Simulation summary

r2SCAN predicts that ZnSiP2 (P-4m2) has an average volume per atom of 18.8 Å^3/atom. HSE06 predicts that V3CN2 (Immm) has a DOS within ~0.2 eV of EF of 0.540 states/eV per atom. BLYP predicts that YMgLa2 (Fm-3m, No. 225) has an average volume per atom of 34.5 Å^3/atom. MACE-MPA-0 (machine-learned potential) gives SrCaBi3 (C2/c, No. 15) a formation energy from the elements of -0.66 eV per atom. PBEsol gives 2H β-CuCNS a formation energy from the elements of 0.16 eV per atom. r2SCAN gives NaICl2 (R-3m, No. 166) a formation energy from the elements of -1.02 eV per atom. MEAM (force field) gives SiC (Imm2, No. 44) (remark: without LO-TO splitting) a maximum zone-center phonon frequency (no LO-TO splitting) of 1181 cm-1. In experiments on SiC (3-layer polytype, F-43m), the highest zone-centre phonon is 795 cm⁻¹ (Raman). HSE06 gives ordered Mg0.25Cd0.25Zn0.5S0.75Se0.25 (Cm, No. 8) a ρ_calc of 4.039 g/cm³, an average distance from each atom to its closest neighbor of 2.415 Å, a cell length a of 7.962 Å, a b-axis length of 8.000 Å, a unit-cell edge length c of 5.714 Å and a cell angle beta (conventional cell) of 90.04 °. DSH predicts that Al2BP2As (I-4m2, No. 119) has a computed direct gap Eg,dir of 1.705 eV. LDA gives ReMoB2 (Amm2) an average volume per atom of 9.9 Å^3/atom. HSE06 gives Sc3NiAl5 (P-62m) a DOS within ~0.2 eV of EF of 0.255 states/eV per atom, a GH of 75.42 GPa, a Young's modulus (Voigt–Reuss–Hill average) of 179.9 GPa, a C11 of 185.9 GPa, a C12 of 50.77 GPa and a C13 of 59.49 GPa. RS-DDH predicts that H (Pa-3, No. 205) has a computed direct gap Eg,dir of 15.45 eV. In experiments on H2 (solid, P63/mmc), the band gap is 15.0 eV (solid molecular hydrogen). PET-OMat-S (machine-learned potential) gives Hf4VMo3Ga4 (I-42m) a bulk modulus B of 152 GPa. HSE06+D3(BJ) gives C2ClNO (P-1, No. 2) (pressure: 1.5 GPa) (remark: without LO-TO splitting) a maximum zone-center phonon frequency (no LO-TO splitting) of 2371 cm-1. HSE06 gives Tl2In3P3S3 (Pm, No. 6) a cell length a of 5.899 Å, a b-axis length of 4.139 Å, a unit-cell edge length c of 12.40 Å, a ρ_calc of 5.170 g/cm³, an average distance from each atom to its closest neighbor of 2.499 Å and a cell angle beta (conventional cell) of 90.35 °. LDA predicts that Ta2V3Cu (R-3m, No. 166) has a DOS within ~0.2 eV of EF of 1.181 states/eV per atom. PET-MAD-S 1.6 (machine-learned potential) predicts that In4B2As3Sb3 (P3m1, No. 156) has a C44 of 22.51 GPa, a Poisson's ratio (Hill) of 0.344, a Vickers hardness (empirical model) of 2.790 GPa, a speed of sound (longitudinal, polycrystalline) of 3.711 km s⁻¹, a S-wave velocity of the polycrystalline material of 1.809 km s⁻¹ and a Debye temperature (elastic) of 203.6 K. r2SCAN predicts that La4Cu2LiZnSi4 (Imm2, No. 44) has a ρ_calc of 5.413 g/cm³, an average distance from each atom to its closest neighbor of 2.701 Å, a cell length a of 4.288 Å, a b-axis length of 16.66 Å, a unit-cell edge length c of 7.449 Å and an average nearest-neighbor distance around Zn (CN = 3) of 2.453 Å. PET-OMAD-S (machine-learned potential) gives Ag2ZnSiS2Te2 (Fmm2, No. 42) a frequency of the lowest Γ-point optical mode (negative values denote imaginary frequencies) of 32.87 cm-1. MS2 predicts that Rb2SeF4Br2 (I4/mmm, No. 139) (remark: doubtful) has an orientationally averaged effective hole mass (harmonic average) of 0.746 m₀. r2SCAN predicts that B5N3PAs (Imm2, No. 44) has a frequency of the lowest Γ-point optical mode (negative values denote imaginary frequencies) of 181.3 cm-1, a directionally averaged lattice thermal conductivity κL at room temperature of 75.04 W m⁻¹ K⁻¹ and an orientation-averaged phonon thermal conductivity at room temperature for isotopically pure material of 78.62 W m⁻¹ K⁻¹. PET-OMAD-S (machine-learned potential) gives AgAl2AsSe2 (I-4m2, No. 119) a frequency of the lowest Γ-point optical mode (negative values denote imaginary frequencies) of 48.42 cm-1. PBEsol predicts that Y2PtCd (Fm-3m, No. 225) has a bulk modulus B of 92 GPa. r2SCAN predicts that GaAs (C2/m) has a cell length a of 6.945 Å, a b-axis length of 4.009 Å, a unit-cell edge length c of 7.025 Å, a ρ_calc of 5.202 g/cm³, an average distance from each atom to its closest neighbor of 2.454 Å and an average nearest-neighbor distance around As (CN = 4) of 2.464 Å. Experimentally, GaAs (zincblende, F-43m) has a density of 5.3 g/cm³ (300 K). mBEEF predicts that K2NiF4-type Ba2SnO4 (uniaxial [001] strain of +1%) has a strain-induced change in total energy of 0.640 meV/atom and a uniaxial stress (+ tensile, − compressive) of 1.400 GPa. HSE06 gives RuGe2 (C2/m, No. 12) (uniaxial [100] strain of -0.5%) (remark: doubtful) a computed electronic band gap of 0.24 eV. HSE06+D3 gives BiSBr (P21/m, No. 11) ((100)-plane biaxial strain: +1.6%) a distance from S to its farthest first-shell neighbor of 2.744 Å and a strain along the (100) plane normal of -2.527 %. PET-MAD-S 1.6+D3(BJ) (machine-learned potential) predicts that Ga2Te5 (I4/m, No. 87) has an average volume per atom of 31.1 Å^3/atom. rSCAN gives CsLiZnTe2 (I-4m2, No. 119) a computed direct gap Eg,dir of 1.974 eV. optB88-vdW predicts that NaLi2AgI4 (I-42m, No. 121) (uniaxial [110] strain of -4.5%) has an average volume per atom of 36.0 Å^3/atom. rSCAN predicts that Nb2PtNi (P4/mmm, No. 123) has a formation energy from the elements of -0.42 eV per atom. r2SCAN predicts that Hf2Mo (Cmcm, No. 63) (under uniaxial strain of +2% in the [010] direction, other dimensions fixed) has a frequency of the lowest Γ-point optical mode (negative values denote imaginary frequencies) of 74.81 cm-1.